Computed values

Li₂₄MgZn₇P₄ (lithium magnesium zinc phosphide) in P3m1, (0001) slab
functional: r2SCAN meta-GGA
remark: on the first side of (0001), next to Li and Mg
ΔE‡_diss(N₂*, r²SCAN): 0.76 eV
E_TS for N₂ dissociation in r2SCAN: -0.04 eV

IrInSb (iridium indium antimonide) in F4̄3m
functional: r2SCAN meta-GGA
E_form: -0.27 eV atom⁻¹

intermetallic NaLiNi₃Ga₅ in P4/nmm
functional: r2SCAN+rVV10
bulk modulus: 88 GPa

D019 Co3Pt in P63/mmc
functional: r2SCAN meta-GGA
lowest antisite pair formation energy: 0.81 eV

Li₃B₃C₂₀ in Pm3̄n
functional: r2SCAN meta-GGA
E_form: 0.19 eV atom⁻¹

KSr₇Ir₄Ta₄O₂₄ in P4̄
functional: r2SCAN meta-GGA
remark: the magnetic order is undecided
magnetic moment per atom: 0.02 Bohr magnetons per atom

intermetallic Rh₄CuIn₅ in P4/m
functional: r2SCAN+rVV10
bulk modulus: 159 GPa

CsAg in Cmcm
functional: HSE06+D3
calculated electronic band gap: 0.00 eV

Zn₃In₂F₈ (zinc indium fluoride) in C2/m
functional: r2SCAN+rVV10
elastic shear modulus: 8 GPa
E-modulus: 21 GPa

Ba₃AgTeO₆F in P2₁/m
functional: r2SCAN meta-GGA
E_form: -2.33 eV atom⁻¹

L12 TiCo₃
functional: r2SCAN meta-GGA
E_form: -0.16 eV atom⁻¹

Hf₃Ir₂CuInSb₂ in Imm2
functional: DFT (PBEsol)
V/N: 20.2 Å³/atom

Ba₃MnTa₂O₉ (barium manganese tantalum oxide) in P3̄m1
functional: r2SCAN meta-GGA
density: 7.68 g/cc
E_hull (compound itself excluded from the hull): -52 meV atom⁻¹
atomization energy per atom: 6.55 eV atom⁻¹
observed: density = 7.709 g/cm³ (perovskite, theoretical density from lattice constants)

intermetallic TiMo₂Au in P4/mmm
functional: r2SCAN meta-GGA
elastic shear modulus: 84 GPa
E-modulus: 221 GPa

Cs4ZnSe3 in Pnma
functional: r2SCAN+rVV10
elastic shear modulus: 6 GPa
E-modulus: 16 GPa

intermetallic BaTm₆₃ in Fm3̄m
functional: DFT (PBEsol)
V/N: 28.5 Å³/atom

Sr₃Hf₂Ta₂N₈ (strontium hafnium tantalum nitride) in C2/m
functional: r2SCAN meta-GGA
elastic shear modulus: 117 GPa
E-modulus: 285 GPa

Ca₂LaYGa₂O₈ in P2₁/m, (121̄) slab
functional: r2SCAN meta-GGA
E_surf: 1.11 J m-2

Ta₅As₄ (tantalum arsenide) in I4/m
functional: r2SCAN meta-GGA
V/N: 18.5 Å³/atom
observed: volume = 18.29 Å³/atom (diffraction)

Na₂Pt(OH)₆ in P3̄
functional: r2SCAN+rVV10
E_form: -1.22 eV atom⁻¹

AgCuAl₂S₄ (silver copper aluminum sulfide) in I4̄, (100) slab, slab: large
functional: the study of adsorption in HSE06+D4 (starting from r2SCAN's structures)
CO adsorption energy (HSE06+D4): -0.73 eV

intermetallic BaAl₄ in Cmcm
functional: r2SCAN meta-GGA
elastic shear modulus: 40 GPa
E-modulus: 97 GPa

LiCr₄N₅ (lithium chromium nitride) in C2/m, (312̄) slab
functional: RPBE
DFT-RPBE adsorption energy E_ads of H: -0.44 eV
DFT-RPBE adsorption energy E_ads of Cl: -0.54 eV
DFT-RPBE ΔΔE_ads(H − Cl): 0.10 eV

Hf₂BBi₂ in R3̄m
functional: r2SCAN meta-GGA
density: 10.62 g/cc
atomization energy per atom: 5.15 eV atom⁻¹
density of states at the Fermi level: 0.272 per eV per atom

Ag₂Au₇Al₃O₆ (silver gold aluminum oxide) in C2/m
functional: r2SCAN meta-GGA
E_form: -1.39 eV atom⁻¹

Li2TlCa4InO8 in P4mm
functional: G0W0@r2SCAN
calculated QP gap at the G0W0 level: 1.86 eV

K₄ZnSe₃ (potassium zinc selenide) in P2₁/m
functional: r2SCAN+rVV10
E_form: -1.22 eV atom⁻¹

KBa2VO5 in I4/mcm
functional: HSE06 hybrid DFT
calculated minimum vertical gap between the valence and conduction bands: 2.96 eV

intermetallic Fe₅CoAl₆ in P2/m
functional: r2SCAN meta-GGA
V/N: 12.3 Å³/atom

intermetallic V₄Ni₂Pt₃ in Immm, neutral Ni-site vacancy
functional: r2SCAN meta-GGA
net magnetic moment of the vacancy supercell relative to the pristine supercell: 0.14 μ_B

Lu₇As₃Se₆ in P3̄1m
functional: r2SCAN meta-GGA
magnetic moment per atom: 0.00 Bohr magnetons per atom

Ba₂Bi₂O₅ (barium bismuth oxide) in Pbam
functional: r2SCAN meta-GGA
elastic shear modulus: 35 GPa
E-modulus: 89 GPa